We ran TM on HfMnC [P-62m] and found that its calculated band gap is 0.00 eV.
We ran PET-OMAD-S (machine-learned potential) on PbRuLa3 [Pm-3m] and found that its longitudinal wave speed cL in a polycrystal is 3.061 km s⁻¹, its isotropic aggregate VS is 1.417 km s⁻¹ and its Debye temperature from elastic constants is 149.8 K.
When SnLa2MgO6 [R-3] is calculated with DFT-HSE06, the calculated band gap is 6.04 eV.
We ran DFT-HSE06 on Sc2Se3 [Fddd] and found that its longest center-to-vertex distance in the Se coordination polyhedron is 2.735 Å.
When Ca2LaNbO6 [P21/c] (-0.5% uniaxial strain along [001]) is calculated with DFT-r2SCAN, the a is 5.651 Å, the b lattice parameter is 6.009 Å, the lattice constant c is 9.907 Å, the crystal density is 4.856 g cm⁻³, the average distance from each atom to its closest neighbor is 2.099 Å and the shortest Nb–X distance (X in the first shell) is 1.981 Å.
When InGa2P2As [Pmm2] is calculated with AM05, the calculated direct band gap is 0.827 eV.
When LuBiSi2O7 [C2] is calculated with MACE-MPA-0 (machine-learned potential), the cell volume per atom is 13.4 Å^3/atom.
When Cu4Lu [I4/m] is calculated with HSE03, the calculated band gap is 0.00 eV.
We ran DFT-r2SCAN on Bi3NbO7 [C2221] (+0.8% biaxial strain in the (010) plane) and found that its calculated direct band gap is 2.441 eV.
We ran HSE06+D3(BJ) on C4H5F2NO2 [P21/c] (under 4.5 GPa pressure) and found that its calculated direct band gap is 7.242 eV and its hole effective mass mh* harmonically averaged over directions is 7.090 m₀.
We ran SG4 on Li2BaSiSe4 [I-42m] and found that its formation enthalpy is -1.20 eV per atom.
We ran PET-MAD-S 1.6 (machine-learned potential) on ordered Al0.8Ga0.2N [I-4] and found that its cell volume per atom is 10.6 Å^3/atom.
When InMg2NaSe4 [Aem2] is calculated with DFT-r2SCAN, the cell volume per atom is 28.2 Å^3/atom.
We ran DFT-HSE06 on Al3Cu4 [C2/m] and found that its formation enthalpy is -0.16 eV per atom.
We ran DFT-HSE06 on γ-MnO2 [C2/m] (remark: not the ground state) and found that its highest spin moment of any atom is 2.757 Bohr magnetons. Measurements on MnO2 (P42/mnm) find an ordered moment of 2.34 μB (for Mn).
When Ta2SrO6 [C2/m] (biaxial ε∥ = +1%, (100) plane) is calculated with BEEF-vdW, the elastic strain energy is 1.540 meV/atom and the ⟨σ∥⟩ (tension positive) is 1.824 GPa.